We ran PBE on BaCu3Ga4 (P4/mmm) and found that its density of electronic states g(E) within roughly 0.4 eV on either side of the Fermi level is 0.437 states/eV per atom. When a nanosheet of 2H-SnS2 (P-3m1) (2 layers) is calculated with r²SCAN+D3(BJ), the CBM depth below vacuum is 5.18 eV. In experiments on SnS2 (P-3m1), the electron affinity is 4.24 eV. When WPb2 (P6_222) is calculated with PBE, the cell volume per atom is 22.8 Å³ per atom. When Ta3N5(001) surface (Cmcm) (10.3 Å film) is calculated with LDA, the ionization energy is 5.18 eV. When Ta3N5 (orthorhombic, Cmcm) is measured, the ionisation energy is 6.2 eV (nanostructure, UPS).